DFT results

Si3Sb4 in I-43d | PET-MAD-S 1.6 (machine-learned potential) | volume 27.7 Å³ per atom
InBSb2 in R3m, no. 160 | SevenNet-l3i5 (machine-learned potential) | shear modulus (Hill average) 14.40 GPa | Young's modulus (Hill average) 38.90 GPa | elastic constant C11 54.68 GPa | elastic constant C12 23.62 GPa | elastic constant C13 49.44 GPa | elastic constant C33 100.2 GPa
HfZrS2Se2 in Pm, no. 6, uniaxially strained by +2.4% along [010], zero transverse strain | PBE+D3(BJ) | lowest optical phonon at the zone centre (negative if imaginary) 63.49 cm⁻¹
L12 MnNi3 | PBEsol | volume 10.8 Å³ per atom [experiment: volume 11.60 Å³/atom (diffraction)]
Pt2GeSi in P21/m | PBE | volume 16.1 Å³ per atom
As2Sb2STe5, two-dimensional crystal | optB88-vdW (remark: doubtful) | ionization potential 5.48 eV
K2PtSeS in Pmmm, no. 47, (001) biaxial strain, ε = -0.8% | LDA | energy relative to the unstrained cell 1.186 meV/atom | mean in-plane stress, positive in tension -0.954 GPa
Au8O3S in P-42m, no. 111 | PW91 | mean electron mass 0.62 electron masses